Simulation summary

akimotoite (MgSiO3)
functional: DFT-HSE06
calculated band gap: 8.19 eV
experimental value: MgSiO3 (enstatite, Pbca): band gap = 8.8 eV (300 K, normal-incidence specular reflectance)

C14 ScFe2 in P63/mmc
functional: optB88-vdW
lattice constant a: 4.874 Å
lattice constant c: 8.003 Å
experimental value: a = 4.974, c = 8.135 Å (300 K, powder XRD)

cubic InP in F-43m
functional: r²SCAN+D3
lattice constant a: 5.881 Å
experimental value: a = 5.869 Å (cubic)

L12 FeNi3
functional: revPBE
lattice constant a: 3.569 Å
experimental value: a = 3.552 Å (ordered Cu3Au type)

tetragonal CeCu2Si2 in I4/mmm
functional: DFT (LDA)
isotropic shear modulus: 82.0 GPa
isotropic Young's modulus: 205 GPa
isotropic Poisson's ratio: 0.252
elastic constant C11: 244 GPa
elastic constant C12: 64.9 GPa
elastic constant C13: 101 GPa

triclinic Rb2In2(Te4O10)(TeO3)2 in P-1
functional: rev-vdW-DF2
lattice constant a: 5.794 Å
lattice constant b: 7.594 Å
lattice constant c: 11.130 Å
cell angle α: 79.90 degrees
cell angle β: 89.32 degrees
cell angle γ: 69.81 degrees

tetragonal LiLuF4
functional: vdW-DF-cx
bulk modulus: 86 GPa
experimental value: bulk modulus = 85 GPa (tetragonal I4_1/a, Birch-Murnaghan fit to experimental P-V data)

orthorhombic BaMnF4 in Cmc21
functional: AM05, Reuss's bound, as under hydrostatic pressure
bulk modulus: 52 GPa